First-principles data

CaPb2SnTe2S2 (space group P2/m) / mBEEF (remark: doubtful: the cell's symmetry or starting geometry may have kept it from a lower structure) / heat of formation -0.76 eV per atom
Cr3Si-type PtTa3 / MACE-MPA-0 (machine-learned potential) / G_Hill 105.2 GPa / Hill-averaged Young's modulus 282.9 GPa / C11 493.6 GPa / C12 210.6 GPa / C44 86.06 GPa / largest normal-mode wavenumber at the simulation cell's Brillouin-zone center 146.2 cm-1
SnGa3Au4Ca2 (space group C222, #21), Cu-on-Au substitution (Cu_Au) (site 3 of 3), 1-in-12 replacement / hybrid DFT (HSE06) / energy of substitution 0.57 eV
Rh8Ru (space group I4/mmm, #139) / DFT (PBEsol) / compression modulus 301 GPa
MgCdZn2O4 (space group Cmmm), neutral Mg-on-Cd antisite, 32-atom cell, from the pure elements / DFT (r2SCAN) (remark: doubtful) / defect formation enthalpy ΔH_f -3.64 eV
BeCs4P2(10-10) (space group R-3m, #166), film 5.2 angstroms in thickness / HLE16 (remark: doubtful: the gap is so narrow that the bands may be crossed or inverted) / computed smallest direct gap 0.097 eV
CuSrO2 (space group Cmcm, #63), Sc-on-Sr substitution (Sc_Sr), 1-in-8 replacement / DFT (r2SCAN) / N(E) within ~0.4 eV of E_F 0.219 states/eV per atom
Ta3Nb2CN4 (space group P3m1), neutral N-on-C antisite, 40-atom cell, from the pure elements / DFT (PBEsol) / defect formation enthalpy ΔH_f -2.20 eV
FeCaGe2O6 (space group C2/c, #15) / DFT (r2SCAN) / largest local magnetic moment (spin contribution) 3.563 Bohr magnetons / N(E) within ~0.4 eV of E_F 0.202 states/eV per atom / spin polarisation in the vicinity of the Fermi level -95.17 % [lab value: ordered moment 4.4 μB (for Fe, 4 K, neutron powder diffraction)]
TaNbIn (space group I4mm), (100) surface, 8.7 Å film / DFT (r2SCAN) / surface energy γ 2.34 J m-2
CaGeO3 perovskite (space group Pnma, #62), Zn-on-Ge substitution (Zn_Ge), 1-in-8 replacement / MACE-MPA-0 (machine-learned potential) / energy of substitution 2.90 eV
Cu2Al3 (space group Fmmm) / HISS / computed VBM–CBM gap 0.00 eV
MnHf3Sc3Te2 (space group P-62m, #189) / MACE-MPA-0 (machine-learned potential) / heat of formation -0.57 eV per atom
B1 ZrC, Ca-on-Zr substitution (Ca_Zr), 1-in-16 replacement / r2SCAN+D3(BJ)-ATM / N(E) within ~0.4 eV of E_F 0.235 states/eV per atom
Mo6WNb2 (space group C2/m, #12) / hybrid DFT (HSE06) / computed VBM–CBM gap 0.00 eV
Ga2PdMn(1 1 0) (space group P4/mmm, #123), film 3.9 angstroms in thickness / hybrid DFT (HSE06) (remark: doubtful: it includes the strain energy of another functional's geometry) / surface energy γ 0.86 J m-2
LaRh6In5 (space group Cmmm) / DFT (PBEsol) / N(E) within ~0.4 eV of E_F 0.396 states/eV per atom / G_Hill 48.06 GPa / Hill-averaged Young's modulus 130.6 GPa / Hill-averaged Poisson ratio 0.358 / polycrystalline P-wave velocity 4.501 km s⁻¹ / transverse sound velocity v_t of the polycrystalline aggregate 2.114 km s⁻¹
Ga4InPSb4 (space group R3m, #160) / DFT (PBEsol) / C33 106.0 GPa / C44 26.39 GPa / Hill-averaged Poisson ratio 0.274 / calculated Vickers hardness (empirical relation) 4.234 GPa / polycrystalline P-wave velocity 4.080 km s⁻¹ / transverse sound velocity v_t of the polycrystalline aggregate 2.276 km s⁻¹
ZrOTe (space group P4/nmm), I substituting for Te, 1 in 8 / r2SCAN+D3(BJ) / energy of substitution 0.09 eV
Nb3Cu (space group P4/nmm), neutral Cu-on-Nb antisite (next to 1 Cu and 13 Nb), 32-atom cell, Cu-rich / hybrid DFT (HSE06) (remark: doubtful: it includes the strain energy of another functional's geometry) / defect formation enthalpy ΔH_f 0.89 eV
CsRbTe (space group P4/nmm), Sb substituting for Te, 1 in 8 / DFT (r2SCAN) / total magnetization of the cell 1 Bohr magnetons
D019 Ir3W(0001), film 6.6 angstroms in thickness / DFT (r2SCAN) / N(E) within ~0.2 eV of E_F 0.608 states/eV per atom
CuHfSc2(1 1 0) (space group P4/mmm, #123), film 4.4 angstroms in thickness / HSEsol+SOC / N(E) within ~0.2 eV of E_F 0.814 states/eV per atom
LaZrNi2Ge2 (space group P-3m1), (11-20) surface, 4.2 Å film / DFT (r2SCAN) / electron work function 3.59 eV
L10 PtCo, Mo-on-Pt substitution (Mo_Pt), 1-in-16 replacement / DFT (r2SCAN) (remark: doubtful) / cell length a 2.675 Å / cell parameter along the c axis 3.726 Å / average distance from the impurity site to the 12 nearest atoms 2.644 Å / per-atom volume change ΔV/V_0 -0.077 %
Rh2Ir7(11-20) (space group P-31m, #162), film 9.4 angstroms in thickness / DFT (r2SCAN) / N(E) within ~0.2 eV of E_F 1.129 states/eV per atom
BiPdCa(1 0 0) (space group Pnma, #62), film 3.7 angstroms in thickness / PET-OMat-S (machine-learned potential) / surface energy γ 0.68 J m-2
Fe3VZr2(10-10) (space group P63/mmc, #194), film 13.0 angstroms in thickness / WC (remark: doubtful) / N(E) within ~0.2 eV of E_F 1.166 states/eV per atom / spin polarisation in the vicinity of the Fermi level -4.90 % / largest local magnetic moment (spin contribution) 2.444 Bohr magnetons
YMnC2 (space group P63/mmc) / DFT (PBEsol) / compression modulus 163 GPa
Ti5In2Sb (space group I4/mmm), (100) surface, 10.4 Å film / WC / electron work function 3.75 eV
Mg5In (space group C2/m), Zn substituting for Mg (site 3 of 3), 1 in 45 / mBEEF (remark: doubtful) / N(E) within ~0.4 eV of E_F 0.381 states/eV per atom
Cd3Se2Te (space group Cc), (010) surface, 11.4 Å film / mTASK / CBM depth below vacuum 3.22 eV